Calculations on a sheet of Sn4N4Cl3Br with DFT-PBEsol yield a calculated band gap of 1.60 eV.
Calculations on NaIO2F2 in Cmcm with HSE06@PBE yield a calculated band gap of 5.69 eV.
Calculations on K2CaC2O6 in R-3m (+1.5% uniaxial strain along [1-100]) with PBEsol+D3 yield a calculated band gap of 4.29 eV.
Calculations on tetragonal Ni2CuZn3 in P4/mmm, tetragonal (-2% biaxial strain in the (110) plane) with AM05 yield a calculated band gap of 0.00 eV.
As measured, TiO2 (anatase, I41/amd) has a band gap of 3.3 eV (powder, UV-vis diffuse reflectance). With rVV10, we obtain for baddeleyite-type TiO2 a calculated band gap of 2.24 eV.
With DFT (r2SCAN), we obtain for CaSrNb2O6 in P4/mmm a calculated band gap of 0.00 eV.
With HSE06@PBE, we obtain for orthorhombic GeSi2O6 in C222, orthorhombic (+2% biaxial strain in the (100) plane, other dimensions held) a calculated band gap of 6.05 eV.
Calculations on rhombohedral SnSi13 in R3, rhombohedral (on the lattice of GeSi13) with HSE03 yield a calculated band gap of 0.94 eV.
With DFT (LDA), we obtain for orthorhombic PbZrS3 in Pnma, orthorhombic a calculated band gap of 1.22 eV.
Calculations on a sheet of HfNI with HSE06@PBE yield a calculated band gap of 1.92 eV.
With PBE0, we obtain for tetragonal Zn2SSe in P-4m2, tetragonal a calculated band gap of 3.27 eV.
Experiment gives unstrained SrTiO3 (Pm-3m) a band gap of 3.2 eV (298 K). Calculations on orthorhombic SrTiO3 in Amm2, orthorhombic (+1.5% uniaxial strain along [001]) with DFT (r2SCAN) yield a calculated band gap of 2.30 eV.
In the lab, CuRhO2 (R-3m) shows an optical gap of 1.9 eV (roughly, at an unstated temperature, by diffuse reflectance, on a powder). With GW (G₀W₀@PBE), we obtain for 3R-CuRhO2 a calculated band gap of 1.47 eV.
With optB88-vdW, we obtain for monoclinic GeSiN2O in Cm, monoclinic (-3% uniaxial strain along [010]) a calculated band gap of 3.35 eV.
With DFT (LDA), we obtain for Ru2Cl3Br3 in Pm (+1% biaxial strain in the (001) plane) a calculated band gap of 0.00 eV.
Calculations on cubic Mg3ZnO4 in Pm-3m, cubic (at 15 GPa) with HSE06@PBE yield a calculated band gap of 4.76 eV.
Calculations on L12 CoNi3 in Pm-3m with DFT (LDA) yield a calculated band gap of 0.00 eV.
Calculations on tetragonal Co3Pt2Cu3 in P-4m2, tetragonal (+1.5% uniaxial strain along [001]) with BLYP yield a calculated band gap of 0.00 eV.
Calculations on ScAlO3 in R3c with DFT-PBE yield a calculated band gap of 4.67 eV.
Calculations on tetragonal SnZnO2 in P4mm, tetragonal with r2SCAN+D3(BJ) yield a calculated band gap of 1.71 eV.
With PBE+SOC, we obtain for orthorhombic SiSn in Pmma, orthorhombic (-2.4% biaxial strain in the (100) plane) a calculated band gap of 0.00 eV.
Calculations on tetragonal Pb2AlNbO6 in P4/mmm, tetragonal with HSE06@PBE yield a calculated band gap of 2.46 eV.
With DFT (LDA), we obtain for LuPtSn in P-62m a calculated band gap of 0.00 eV.
Calculations on trigonal TaNb2C3 in P-3m1, trigonal (+1.6% biaxial strain in the (0001) plane) with DFT-PBE yield a calculated band gap of 0.00 eV.
Calculations on trigonal W4Se7Te in P3m1, trigonal (+3% biaxial strain in the (0001) plane, other dimensions held) with rev-vdW-DF2 yield a calculated band gap of 0.40 eV.
Experiment gives unstrained Te (P3121) a band gap of 0.33 eV. With DFT (r2SCAN), we obtain for trigonal Te in P3_221, trigonal (+0.8% biaxial strain in the (0001) plane) a calculated band gap of 0.37 eV.
With DFT-PBEsol, we obtain for cubic Co3NiSi8 in Pm-3m, cubic (+2.4% uniaxial strain along [001]) a calculated band gap of 0.00 eV.
In the lab, WO3 (P21/c) shows a band gap of 2.8 eV (approximate). With GW (G₀W₀@PBE), we obtain for WO3 in Pm-3m a calculated band gap of 1.06 eV.
With DFT (r2SCAN), we obtain for cubic CrS2 in Fd-3m, cubic (spins ferromagnetic) a calculated band gap of 0.00 eV.
Calculations on trigonal GeBi3SbTe7 in P3m1, trigonal (+2.4% uniaxial strain along [11-20]) with PBE0@PBE (remark: doubtful: the step to a band edge, which was taken from another method's bands, may not hold here) yield a calculated band gap of 0.90 eV.
Calculations on hexagonal TiSe in P6_3/mmc, hexagonal with WC yield a calculated band gap of 0.00 eV.
With WC, we obtain for CaCd2As2 in P-3m1 (-1.5% biaxial strain in the (0001) plane) a calculated band gap of 0.32 eV.